| compound | symmetry | system | theory | remark | result | measured |
|---|---|---|---|---|---|---|
| Bi₂Te₂S | C2/m, monoclinic | - | HSE06+D3(BJ) | - | calculated bandgap energy 0.79 eV | Bi2Te2S (R-3m): band gap 0.22 eV (polycrystal, from the Seebeck coefficient against temperature) |
| CsMnBr₃ (cesium manganese bromide) | P6₃/mmc, hexagonal | (101̄0)-oriented surface, t_film = 13.1 Å | r2SCAN+rVV10 | not the ground state | total magnetic moment per atom 1.00 μB/atom | - |
| InTe | Fm-3m | Sb substituting for In, 6.25% Sb | DFT (PBEsol) | doubtful: the k-mesh, or the interpolation on it, may be too coarse | N(E) within ~0.4 eV of EF 0.440 states/eV per atom | - |
| LaAg₃Al intermetallic | I4mm, tetragonal | - | HSE06 hybrid DFT | - | calculated bandgap energy 0.00 eV | - |
| Ni₅Sb₂ (nickel antimonide) | P1̄, triclinic | Mn_Ni center (site 3 of 4), sublattice concentration 1/20 | r2SCAN meta-GGA | - | unit-cell parameter a 5.475 Å; lattice parameter b 6.072 Å; c 6.991 Å; average distance from the impurity site to the 11 nearest atoms 2.666 Å; change in average atomic volume 1.648 % | - |
| Ni₂Cu₄Al intermetallic | R3m, rhombohedral | - | EAM (force field) | without LO-TO splitting | highest-frequency Γ mode without LO–TO splitting 293 1/cm | - |
| Ir4Ni | I4/m | (100) surface, 14.9 Å film | HSE06 hybrid DFT | - | workfunction 5.04 eV | - |
| Pt₅AlSn intermetallic | P4/mmm, tetragonal | Hᵢ× center, 28-atom simulation cell, with respect to the elemental phases | r2SCAN+SOC | doubtful: it includes the strain energy of another functional's geometry | energy of formation 0.05 eV | - |
| Fe3Al | Fm-3m | Ti substituting for Al, 1 in 8 | SevenNet-0 (machine-learned potential) | - | ΔE_sub 0.36 eV | - |
| SrNb₆Sn₆ intermetallic | P6/mmm, hexagonal | Nb_Sn× center (site 3 of 3), 26-atom simulation cell, with respect to the elemental phases | r2SCAN-L | doubtful: it includes the strain energy of another functional's geometry | energy of formation 1.96 eV | - |
| ordered Hf₀.₅Ti₁.₅Pd | P4mm, tetragonal | (110)-oriented surface, t_film = 4.4 Å | HSE06 hybrid DFT | - | calculated bandgap energy 0.00 eV | - |
| MgS | P63mc | - | DFT (PBEsol) | - | formation enthalpy -1.42 eV per atom | MgS (Fm-3m): formation enthalpy -347 kJ/mol (298 K) |